formula, space group, system, expt., theory, bulk modulus [GPa]
Pb2CGe, P-4m2, -, -, DFT-PBEsol, 58
CaSnO3, Cmcm, -, CaSnO3 (Pnma): bulk modulus = 163 GPa (high-pressure diffraction), PET-OMAD-S (machine-learned potential), 139
VCr, Pm-3m, -, -, DFT-PBEsol, 240
Ga6AlAsSb6, Imm2, -, -, PET-OMAD-S (machine-learned potential), 50
NbTa3Hf2C4, C2, -, -, DFT-PBEsol, 227
AlGaIr2, P4/mmm, -, -, BEEF-vdW, 216
NaLiAgBi, F-43m, -, -, DFT-PBEsol, 41
ZnCdMg2S4, P3m1, -, -, DFT-PBEsol, 62
SnHf4PN2, P-6m2, -, -, DFT-PBEsol, 180
PbHf2Ba3O9, P-3m1, -, -, PBEsol0, 169
PbAuNi2, P4/mmm, -, -, hybrid DFT (HSE06), 142
FeMn3Hf2, R-3m, -, -, DFT-PBEsol, 208
GaMn2Re, Fm-3m, -, -, hybrid DFT (HSE06), 288
Ga2ZrMg, P4/mmm, -, -, PET-OMAD-S (machine-learned potential), 78
Hf2Nb2N3, I4/mmm, -, -, DFT-PBEsol, 264
BaMgTe2, Pnma, -, -, DFT-PBEsol, 27
Sc3Te, Cmcm, -, -, DFT-PBEsol, 71
YNi4Al, Cmmm, -, -, DFT-PBEsol, 154
AlMoNbTi3, I4/mmm, -, -, PET-MAD-S 1.6 (machine-learned potential), 127
arsenopyrite (iron arsenide sulfide), -, 3 GPa, "FeAsS (P21/c): bulk modulus = 123 GPa (powder, synchrotron X-ray diffraction in a diamond anvil cell to 28.2 GPa)", PET-OMAD-S (machine-learned potential), 162
Al7P5As2, R3m, -, -, SevenNet-l3i5+D3(BJ) (machine-learned potential), 90
Al5As3O3, Pmm2, -, -, hybrid DFT (HSE06), 81
ZrPbP2O8, P-3m1, -, -, SevenNet-0 (machine-learned potential), 72
IrCsO2, P-3m1, -, -, DFT-PBEsol, 123
In3AlSe4, Pm-3m, -, -, DFT-PBEsol, 63
InScTeS5, P1, -, -, DFT (r2SCAN), 18
Ga3AlP2Sb2, Pm, -, -, PET-MAD-S 1.6 (machine-learned potential), 62
Y3RhAl3Ge2, P-62m, -, -, PET-OMat-S (machine-learned potential), 89
CdZnSc4O8, F-43m, -, -, DFT-PBEsol, 157
Ta3Cr, P4/mmm, -, -, DFT-PBEsol, 216
CaMgBa2Se4, P2/m, -, -, SevenNet-l3i5 (machine-learned potential), 42
Ru5NiPt2, I4/mmm, -, -, DFT-PBEsol, 315